First-principles data

PET-OMAD-S+D3(BJ) (machine-learned potential) gives PdSe2Br2Cl4 (P-1) (at 6 GPa) (remark: doubtful: the cells may differ in a second way, such as a distortion that only some of them made, so their differences needn't come from the stated change; without LO-TO splitting) a highest phonon wavenumber at q = 0 (without LO–TO splitting) of 397 cm^-1. HSE06 hybrid DFT gives TiPd3Si8 (Pm-3m) (on the lattice of NiPd3Si8) (remark: without LO-TO splitting) a highest phonon wavenumber at q = 0 (without LO–TO splitting) of 442 cm^-1. DFT (PBEsol) gives CdCu2Zn4 intermetallic (I4/mmm, #139) (remark: without LO-TO splitting) a highest phonon wavenumber at q = 0 (without LO–TO splitting) of 263 cm^-1. DFT (PBEsol) predicts that Cu2HgTiSSe3 (Cm) (remark: without LO-TO splitting) has a highest phonon wavenumber at q = 0 (without LO–TO splitting) of 393 cm^-1. rVV10 predicts that elemental fluorine (P63/m, #176) (pressure: 1 GPa) (remark: without LO-TO splitting) has a highest phonon wavenumber at q = 0 (without LO–TO splitting) of 946 cm^-1. DFT (PBEsol) gives wolframite nickel tungsten oxide (ε_biax = -0.75% in the (010) plane) (remark: not the ground state; without LO-TO splitting) a highest phonon wavenumber at q = 0 (without LO–TO splitting) of 835 cm^-1. Measurements on unstrained NiWO4 (wolframite, monoclinic P2/c) find a highest zone-centre phonon of 890 cm⁻¹ (powder, Raman spectroscopy). HSE06 hybrid DFT gives BaCoNiP2 (I-4m2) (remark: without LO-TO splitting) a highest phonon wavenumber at q = 0 (without LO–TO splitting) of 337 cm^-1. r2SCAN+D4 gives Mg2Bi2S4BrCl (Cm) (remark: without LO-TO splitting) a highest phonon wavenumber at q = 0 (without LO–TO splitting) of 344 cm^-1. HISS predicts that InGaAsP (P-4m2) (+1.5% uniaxial strain along [001], other dimensions held) (remark: without LO-TO splitting) has a highest phonon wavenumber at q = 0 (without LO–TO splitting) of 363 cm^-1. DFT (PBEsol) gives ZnSiSb2 (I-42d) (+1% biaxial strain in the (100) plane) (remark: without LO-TO splitting) a highest phonon wavenumber at q = 0 (without LO–TO splitting) of 333 cm^-1. MACE-MPA-0 (machine-learned potential) predicts that RhSn2 intermetallic (I4/mcm, #140) (ε_biax = +2% in the (110) plane) (remark: without LO-TO splitting) has a highest phonon wavenumber at q = 0 (without LO–TO splitting) of 146 cm^-1. r2SCAN meta-GGA predicts that SrLaPSe (R3m, #160) (remark: without LO-TO splitting) has a highest phonon wavenumber at q = 0 (without LO–TO splitting) of 245 cm^-1. r2SCAN+D3(BJ) predicts that TiPb2S3Se3 (P3m1, #156) (lattice parameters set to TiSn2S3Se3 values) (remark: without LO-TO splitting) has a highest phonon wavenumber at q = 0 (without LO–TO splitting) of 315 cm^-1. WC gives Y2CuIn intermetallic (Fm-3m, #225) (remark: without LO-TO splitting) a highest phonon wavenumber at q = 0 (without LO–TO splitting) of 154 cm^-1. PET-OMat-S (machine-learned potential) predicts that WTiSiGe3 (Amm2, #38) (remark: without LO-TO splitting) has a highest phonon wavenumber at q = 0 (without LO–TO splitting) of 276 cm^-1. HSE06 hybrid DFT gives V2TaSn intermetallic (Cmcm, #63) (remark: without LO-TO splitting) a highest phonon wavenumber at q = 0 (without LO–TO splitting) of 293 cm^-1. r2SCAN meta-GGA predicts that vanadium(IV) sulfide (P42/mnm, #136) (remark: without LO-TO splitting) has a highest phonon wavenumber at q = 0 (without LO–TO splitting) of 426 cm^-1. Measurements on VS2 (P-3m1) find a highest zone-centre phonon of 390 cm⁻¹ (powder, 5 K, far-infrared absorption in a CsI pellet). DFT (PBEsol) gives CdLiVO4 (Cmcm) (at 5 GPa) (remark: without LO-TO splitting) a highest phonon wavenumber at q = 0 (without LO–TO splitting) of 875 cm^-1. SevenNet-0 (machine-learned potential) gives Ca2Al3Ge (calcium aluminum germanide) (P-6m2, #187) (remark: doubtful: it relaxed to a cell whose proportions differ from the given one's by over 8%; without LO-TO splitting) a highest phonon wavenumber at q = 0 (without LO–TO splitting) of 336 cm^-1. DFT (PBEsol) predicts that InBiS4 (indium bismuth sulfide) (P2/c, #13) (remark: without LO-TO splitting) has a highest phonon wavenumber at q = 0 (without LO–TO splitting) of 454 cm^-1. r2SCAN meta-GGA predicts that AgAuCdSiS4 (I-4, #82) (remark: without LO-TO splitting) has a highest phonon wavenumber at q = 0 (without LO–TO splitting) of 494 cm^-1. r2SCAN meta-GGA predicts that Ca3PBrI2 (Pm) (on the lattice of Cd3PBrI2) (remark: without LO-TO splitting) has a highest phonon wavenumber at q = 0 (without LO–TO splitting) of 345 cm^-1. r2SCAN meta-GGA predicts that θ-aluminium oxide (remark: without LO-TO splitting) has a highest phonon wavenumber at q = 0 (without LO–TO splitting) of 848 cm^-1. In experiments on Al2O3 (corundum, R-3c), the highest zone-centre phonon is 751 cm⁻¹ (ceramic, Raman backscattering). DFT (PBEsol) gives SrSnO2 (strontium tin oxide) (Pmmn, #59) (remark: without LO-TO splitting) a highest phonon wavenumber at q = 0 (without LO–TO splitting) of 666 cm^-1. PET-MAD-S 1.6 (machine-learned potential) gives Sn2Pt2S7Te (Cm) (remark: without LO-TO splitting) a highest phonon wavenumber at q = 0 (without LO–TO splitting) of 327 cm^-1. r2SCAN meta-GGA predicts that lithium magnesium borate (P-1, #2) (remark: without LO-TO splitting) has a highest phonon wavenumber at q = 0 (without LO–TO splitting) of 1272 cm^-1. MACE-MPA-0 (machine-learned potential) predicts that Ti3MoIr2 intermetallic (Cmmm, #65) (ε_biax = +0.5% in the (001) plane) (remark: without LO-TO splitting) has a highest phonon wavenumber at q = 0 (without LO–TO splitting) of 240 cm^-1. HSE06 hybrid DFT predicts that Ag2GeS2Te (Cmc21) (+3% shear strain between [010] and [001]) (remark: without LO-TO splitting) has a highest phonon wavenumber at q = 0 (without LO–TO splitting) of 407 cm^-1. DFT (PBEsol) predicts that CaNiPb intermetallic (P4/nmm, #129) (remark: without LO-TO splitting) has a highest phonon wavenumber at q = 0 (without LO–TO splitting) of 180 cm^-1. DFT (PBEsol) gives In4GaAlAs6 (indium gallium aluminum arsenide) (P3m1, #156) (remark: without LO-TO splitting) a highest phonon wavenumber at q = 0 (without LO–TO splitting) of 349 cm^-1. BLYP gives MgPdCuGa intermetallic (F-43m, #216) (remark: without LO-TO splitting) a highest phonon wavenumber at q = 0 (without LO–TO splitting) of 257 cm^-1. SevenNet-l3i5 (machine-learned potential) gives SrBi2S6 (strontium bismuth sulfide) (P-31m, #162) ([1-100] axis strained uniaxially by +1%) (remark: without LO-TO splitting) a highest phonon wavenumber at q = 0 (without LO–TO splitting) of 264 cm^-1.